Volume: calculated and measured

K3SmGa3B12S12I (P6322): calculated: PBEsol 20.73 Å³/atom; LDA 19.89 Å³/atom; r²SCAN 21.1 Å³/atom; r2SCAN0 20.9 Å³/atom; PBE 21.58 Å³/atom; HSE06 21.21 Å³/atom; PBE0 21.17 Å³/atom; vdW-DF-cx 20.77 Å³/atom | measured: 21.05 Å³/atom (293 K, diffraction)
SmCuW2O8 (P-1): calculated: r²SCAN 12.96 Å³/atom | measured: 12.82 Å³/atom (diffraction)
Rb2SiP4O13 (P-1): calculated: r²SCAN 14 Å³/atom | measured: 13.85 Å³/atom (diffraction)
(NH4)2B12H12 (Fm-3): calculated: r2SCAN+rVV10 9.12 Å³/atom | measured: 9.46 Å³/atom (diffraction)